crystal & space group & functional & atomic volume [A^3/atom] & lab value \\
\hline
GeSiCSn & R3m & PBEsol & 18.4 & - \\
PdNiSi2 & Pmn21 & MACE-MPA-0 (machine-learned potential) & 13.5 & - \\
Ga2PAs & Pmn21 & PBE & 22.6 & - \\
Mg3STe2 & Immm & PBEsol & 22.9 & - \\
CdZnSSe & P3m1 & Stillinger-Weber (force field) & 23.6 & - \\
Sb4S3Te2Se & Pm & MACE-MPA-0+D3(BJ) (machine-learned potential) & 27.8 & - \\
Ta2NbN3 & P-62m & PET-OMAD-S (machine-learned potential) & 10.6 & - \\
diamond cubic Si & Fd-3m & GFN1-xTB (tight binding) & 22.0 & volume = 20.02 Å³/atom (diffraction) \\
WMoSe4 & Pmmn & MACE-MPA-0+D3(BJ) (machine-learned potential) & 20.6 & - \\
Mn2VPO7 & Cm & PBE+U & 12.6 & - \\
InGa2Al2As5 & Cm & SevenNet-l3i5 (machine-learned potential) & 24.9 & - \\
BaSeS & Cc & PBE & 32.0 & - \\
ScAl4GaN6 & Cm & PBEsol & 9.0 & - \\
AlGa3P3As & Cm & PBEsol & 20.8 & - \\
Hg2SeTe & P3m1 & PBE & 33.7 & - \\
lithium iodide & Fm-3m & PBE & 27.2 & volume = 27.00 Å³/atom (diffraction) \\